Nb3VRu2 [Pm] was studied in DFT-r2SCAN, where its average volume per atom equals 15.8 Å3/atom.
Within N12, AuI [F-43m] is found to have an average volume per atom of 33.4 Å3/atom. Experimentally, AuI (P42/ncm) has a volume of 32.48 Å³/atom (diffraction).
Within DFT-r2SCAN, stannite Cu2CdGeSe4 [I-42m] is found to have an average volume per atom of 23.1 Å3/atom.
Sr2TiO4 [Pbam] was studied in DFT-r2SCAN, where its average volume per atom equals 13.8 Å3/atom. Experiment gives Sr2TiO4 (I4/mmm) a volume of 13.58 Å³/atom (diffraction).
Ag3PS4 [Pmn21] (+0.5% (001) biaxial strain) was studied in DFT (LDA), where its average volume per atom equals 19.9 Å3/atom. Measurements on unstrained Ag3PS4 (Pmn21) find a volume of 21.32 Å³/atom (diffraction).
ZnMoS4 [P2/c] was studied in SCAN+rVV10 (remark: doubtful: the cell isn't fully relaxed), where its average volume per atom equals 20.4 Å3/atom.
Ru3Pt2Ni [P4/mmm] was studied in DFT-PBEsol, where its average volume per atom equals 13.4 Å3/atom.
Within WC, ordered ZnS0.5Se0.5 [P-4m2] is found to have an average volume per atom of 20.7 Å3/atom.
Within PET-OMAD-S (machine-learned potential), SrCuO2 [Cmcm] (-1% (010) biaxial strain) is found to have an average volume per atom of 13.8 Å3/atom.
Within DFT-PBEsol, KRbMg3GeP4 [P2] (+1.2% uniaxial strain along [001]) is found to have an average volume per atom of 24.8 Å3/atom.
RbTaF6 [Fm-3m] (uniaxial strain ∥ [001]: +2%) was studied in SG4, where its average volume per atom equals 27.1 Å3/atom.
CaAu2In [Fm-3m] was studied in TPSS, where its average volume per atom equals 21.3 Å3/atom.
Within PBEsol+D3(BJ), AuGaS2 [P42/m] (remark: doubtful: it relaxed to a cell whose proportions differ from the given one's by over 8%) is found to have an average volume per atom of 23.7 Å3/atom.
Within r2SCAN+SOC, V3W5 [P4/mmm] is found to have an average volume per atom of 14.8 Å3/atom.
Li2MgSnTe4 [P2/m] was studied in HISS, where its average volume per atom equals 26.5 Å3/atom.
Within DFT (LDA), MgPd2Ga [P63/mmc] is found to have an average volume per atom of 15.9 Å3/atom.
Mn2SnS4 [Cmmm] was studied in DFT-HSE06, where its average volume per atom equals 20.4 Å3/atom.
Within PET-OMat-S (machine-learned potential), AlBAs2 [Pmn21] is found to have an average volume per atom of 18.4 Å3/atom.
MgMnC2O6 [R-3] (-1.5% (10-10) biaxial strain) was studied in PET-OMat-S (machine-learned potential), where its average volume per atom equals 10.0 Å3/atom.
Within DFT (LDA), HfS2 [Fd-3m] is found to have an average volume per atom of 21.4 Å3/atom.
Within vdW-DF-C09, Cd3HgZn2Te6 [P3m1] is found to have an average volume per atom of 32.8 Å3/atom.
TaZr2TiN4 [Pmm2] was studied in GAM, where its average volume per atom equals 11.2 Å3/atom.
NaInHfF6 [P312] was studied in DFT-r2SCAN, where its average volume per atom equals 18.4 Å3/atom.
Within N12, Ga4B2As3Sb3 [P3m1] (+1.5% (0001) biaxial strain) is found to have an average volume per atom of 22.9 Å3/atom.